Simulation summary

Task: estimate the DFT-PBE result for MnFePt2 in P4/mmm (on the lattice of MnFeNi2).
Answer: theoretical band-gap energy 0.00 eV

Q: What does DFT-PBEsol give for orthorhombic ordered AlP₀.₂₅Sb₀.₇₅ in Pmm2 (-1% biaxial strain in the (001) plane)?
A: The unit cell dimension a is 4.194 angstrom, the unit cell dimension b is 8.406 angstrom, the c is 6.025 angstrom, the density ρ is 3.941 g cm⁻³, the average distance from each atom to its closest neighbor is 2.518 angstrom and the minimum first-shell distance around Sb is 2.629 angstrom.

Task: estimate the DFT-PBEsol result for cubic Pt₃Au in Pm3̄m.
Answer: heat of formation 0.06 eV atom⁻¹

Task: estimate the DFT-PBE result for GeSi11 in Cm.
Answer: heat of formation 0.00 eV atom⁻¹

Task: estimate the DFT-PBEsol result for rhombohedral Ti₅CN₄ in R3̄m (+1% biaxial strain in the (0001) plane).
Answer: theoretical band-gap energy 0.00 eV

Q: What does MACE-MPA-0 (machine-learned potential) give for trigonal CoCuIn₃ in P3m1 (-1% biaxial strain in the (11-20) plane)?
A: The strain-induced change in total energy is 1.856 meV per atom and the average in-plane stress (σxx + σyy)/2 (tensile > 0) is -1.634 GPa.

Q: What does DFT (r2SCAN) give for orthorhombic Zr₃GeO₈ in Pmmm (+1% uniaxial strain along [010])?
A: The V/N is 12.2 A^3/atom.
When unstrained Zr3GeO8 (I-42m) is measured, the volume is 10.91 Å³/atom (diffraction).

Q: What does DFT-PBE give for anatase-type SnO₂ (remark: without LO-TO splitting)?
A: The top zone-centre optical mode is 698 1/cm.
Measurements on SnO2 (rutile (cassiterite), P42/mnm) find a highest zone-centre phonon of 773 cm⁻¹ (Raman).

Task: estimate the DFT-PBE result for rhombohedral LaBiCr₂O₆ in R3 (at 5 GPa).
Answer: conduction-band effective mass 0.53 mₑ

Task: estimate the DFT-PBE result for α-Al2S3 in P61 (+2% biaxial strain in the (0001) plane, other dimensions held) (remark: without LO-TO splitting).
Answer: top zone-centre optical mode 477 1/cm

Q: What does DFT-PBE give for tetragonal TaV₂Ga₂ in P4/mbm?
A: The unit cell dimension a is 6.826 angstrom and the c is 3.239 angstrom.

Q: What does rSCAN give for rhombohedral Hf₂CN in R3̄m?
A: The theoretical band-gap energy is 0.00 eV.

Task: estimate the PET-MAD-S 1.6 (machine-learned potential) result for ScCu2 in I4/mmm.
Answer: V/N 14.9 A^3/atom

Task: estimate the LAK result for sapphire (Al₂O₃) (-3.6% biaxial strain in the (0001) plane).
Answer: conduction-band effective mass 0.40 mₑ

Q: What does WC give for tetragonal CaCdPF in P4/nmm (remark: doubtful)?
A: The direction-averaged hole mass mh (harmonic mean) is 0.420 mₑ.

Task: estimate the DFT (LDA) result for B2 CoAl in Pm3̄m (-0.5% biaxial strain in the (001) plane) (remark: without LO-TO splitting).
Answer: top zone-centre optical mode 354 1/cm